Calculated properties

We ran N12 on MnCoGe (Pnma) and found that its density of electronic states g(E) within roughly 0.4 eV on either side of the Fermi level is 0.658 states/eV per atom, its spin polarization P close to the Fermi level is -30.98 % and its highest spin moment of any atom is 3.081 μB. In the lab, it shows an ordered moment of 3.54 μB (for Mn, 1.2 K, neutron powder diffraction).
We ran DFT (r2SCAN) on trigonal MgBeCd$_2$Te$_4$ (P3m1) (lattice parameters set to MgBeZn$_2$Te$_4$ values) and found that its harmonic mean of the directional hole effective masses is 0.391 m₀.